tetraarsenic trisulfide (Pnma) was studied in HSE06+D3, where its calculated band gap Eg equals 2.50 eV.
A (100) slab of GeSeS (P21/c) was studied in r2SCAN+rVV10, where its valence band maximum below the vacuum level equals 6.27 eV.
RaSbO2Br (Cmcm) was studied in r2SCAN+rVV10, where its K0 equals 43 GPa.
Pr12Ni6Tl (Im-3) was studied in r2SCAN, where its volume per atom equals 27.3 Å³/atom.
SmHI2 (P63/mmc) was studied in rev-vdW-DF2 (remark: 4f levels left out), where its EA of an isolated monolayer equals 3.057 eV.
CaB2C6 (Fmm2) was studied in r2SCAN, at 300 K with vibrations, where its r2SCAN volume at 300 K including vibrational effects equals 11.53 Å³/atom.
Within r2SCAN, a (150) slab of HfTi2C (Cmmm) is found to have a surface energy σ of 2.11 J/m2.
Within r2SCAN, LiCaAsO4 (Pnma) is found to have a magnetic moment of 0.00 μB per atom.
Within r2SCAN0, CuRhTe4 (P2/m) is found to have a volume per atom of 25.7 Å³/atom.
ScSbTe3 (Pnma) was studied in diffusion Monte Carlo on cohesion (with LDA's fixed nodes), where its E_coh (DMC) equals 3.549 eV atom⁻¹.
lithium manganese oxide (I41/amd) was studied in r2SCAN, where its magnetic moment equals 0.00 μB per atom.
ordered Mg0.5Hg0.5O (R-3m) was studied in the RPA on a second structure type (on r2SCAN's orbitals), where its relative RPA total energy of the chalcopyrite-type structure equals 123 meV per atom and its absolute value of ΔE_RPA relative to the chalcopyrite-type structure equals 123 meV per atom.
AlCrF6 (Fm-3m) was studied in r2SCAN, where its volume per atom equals 12.7 Å³/atom.
Hf2Mn3Ge (P63/mmc) was studied in r2SCAN, where its largest atom-resolved magnetic moment equals 3.15 Bohr magnetons, its magnetization equals 0.00 T, its abs((N_↑ − N_↓)/(N_↑ + N_↓)) at EF equals 0.00 % and its ferromagnetic stabilization energy relative to the lowest competing magnetic order equals -75 meV per magnetic atom.
Within r2SCAN, DyFeAl4 (P21/m) (remark: 4f moments left out) is found to have a magnetic moment of 0.00 μB per atom.
The (0001) surface of Zr5CuSn3 (P63/mcm) was studied in r2SCAN, where its vacuum work function equals 3.44 eV.
Within r2SCAN+rVV10, chalcopyrite CuAlS2 (I-42d) is found to have a calculated Eg (direct) of 2.23 eV. Measurements on CuAlS2 (I-42d) find a band gap of 3.5 eV (chalcopyrite, 298 K).
Within r2SCAN, LuTi2N (Cmmm) is found to have a K0 of 119 GPa.
Within r2SCAN, a (10-11) slab of Zr5Sn4 (P63/mcm) is found to have a vacuum work function of 3.91 eV.
V3Se4 (C2/m) (no spin) was studied in r2SCAN, where its volume per atom equals 17.5 Å³/atom. When V3Se4 (C2/m) is measured, the volume is 18.24 Å³/atom (diffraction).
phenakite (beryllium silicate) was studied in r2SCAN+rVV10, where its magnetic moment equals 0.00 μB per atom.
germanium diselenide (Ibam) was studied in rev-vdW-DF2, where its magnetic moment equals 0.00 μB per atom.
Mg8ZnN6 (P63/mcm) was studied in r2SCAN, where its mass density equals 3.07 g cm⁻³, its energy above the convex hull of competing phases equals 51 meV per atom and its atomization energy per atom equals 3.71 eV atom⁻¹.
Rb2Pb(SeO3)2 (R-3m) was studied in r2SCAN+rVV10, where its shear modulus equals 17 GPa and its modulus of elasticity equals 46 GPa.